Simulation summary

CaAgSeBr (R3̄m, No. 166), on the lattice of CaAgSeI by r²SCAN+D3(BJ) (remark: without LO-TO splitting) → highest phonon wavenumber at q = 0 (without LO–TO splitting) 236 1/cm
θ-tantalum mononitride, +0.75% biaxial strain in the (10-10) plane by hybrid DFT (HSE06) (remark: without LO-TO splitting) → highest phonon wavenumber at q = 0 (without LO–TO splitting) 551 1/cm
LiPN₂ (I4̄2d, No. 122) by DFT (PBEsol) (remark: without LO-TO splitting) → highest phonon wavenumber at q = 0 (without LO–TO splitting) 1037 1/cm
CsCl-type RuSi (Pm-3m) by PET-OMAD-S (machine-learned potential) (remark: without LO-TO splitting) → highest phonon wavenumber at q = 0 (without LO–TO splitting) 241 1/cm
Hf₂ZnN (P6₃/mmc, No. 194), at 6 GPa by DFT (PBEsol) (remark: without LO-TO splitting) → highest phonon wavenumber at q = 0 (without LO–TO splitting) 579 1/cm
V₅Ga (Cmmm, No. 65), on the lattice of V5Si by PET-OMat-S (machine-learned potential) (remark: without LO-TO splitting) → highest phonon wavenumber at q = 0 (without LO–TO splitting) 347 1/cm
SrSeF6 (C2/m) by DFT (r2SCAN) (remark: without LO-TO splitting) → highest phonon wavenumber at q = 0 (without LO–TO splitting) 569 1/cm
InVO₄ (indium vanadate) (I4₁/a, No. 88) by hybrid DFT (HSE06) (remark: without LO-TO splitting) → highest phonon wavenumber at q = 0 (without LO–TO splitting) 864 1/cm [expt.: InVO4 (Cmcm): highest zone-centre phonon 918 cm⁻¹ (Raman)]
CsVSe₃ (C222₁, No. 20) by hybrid DFT (HSE06) (remark: without LO-TO splitting) → highest phonon wavenumber at q = 0 (without LO–TO splitting) 388 1/cm
CaZn3SeTe3 (R3m), -1.6% biaxial strain in the (0001) plane by DFT (r2SCAN) (remark: without LO-TO splitting) → highest phonon wavenumber at q = 0 (without LO–TO splitting) 241 1/cm
tetragonal copper cadmium germanium selenide by BEEF-vdW (remark: without LO-TO splitting) → highest phonon wavenumber at q = 0 (without LO–TO splitting) 243 1/cm [expt.: Cu2CdGeSe4 (Pmn21): highest zone-centre phonon 277 cm⁻¹ (powder, 295 K, micro-Raman)]
CrO₂ (chromium dioxide) (Pa3̄, No. 205) by DFT (r2SCAN) (remark: without LO-TO splitting) → highest phonon wavenumber at q = 0 (without LO–TO splitting) 585 1/cm [expt.: CrO2 (P42/mnm): highest zone-centre phonon 682 cm⁻¹ (polarized Raman spectroscopy)]